1. Al<sub>5</sub>Ti<sub>3</sub> (space group P4/mmm), on the lattice of Ti3Pd5: HSE06 hybrid DFT calculated band-gap energy 0.00 eV
2. CSi<sub>3</sub>Sn<sub>2</sub> (space group Imm2), -1.5% biaxial strain in the (100) plane: HSE06 hybrid DFT calculated band-gap energy 0.00 eV
3. SrIn2O4 (space group P21/m): TASK calculated band-gap energy 3.83 eV; vs measured: SrIn2O4 (orthorhombic, Pnma): band gap 3.8 eV (powder, UV-vis diffuse reflectance)
4. BaO<sub>6</sub>PdSe<sub>2</sub> (space group C2/c): HSE06 hybrid DFT calculated band-gap energy 3.39 eV; vs measured: band gap 2.15 eV (powder, diffuse reflectance absorption edge)
5. Cl<sub>2</sub>F<sub>4</sub>Rb<sub>2</sub>S (space group I4/mmm), on the lattice of Cs2SF4Cl2: GW (G0W0 from r2SCAN) calculated band-gap energy 4.90 eV
6. In<sub>2</sub>Te<sub>3</sub> (space group P2<sub>1</sub>/m): HSE06 hybrid DFT calculated band-gap energy 0.89 eV; vs measured: In2Te3 (defect zincblende, F-43m): band gap 1.12 eV
7. AuMgNNi<sub>2</sub> (space group P4/mmm): LDA (VWN) calculated band-gap energy 0.00 eV
8. Sr2TeBr2 (space group C2/m): rVV10 calculated band-gap energy 2.66 eV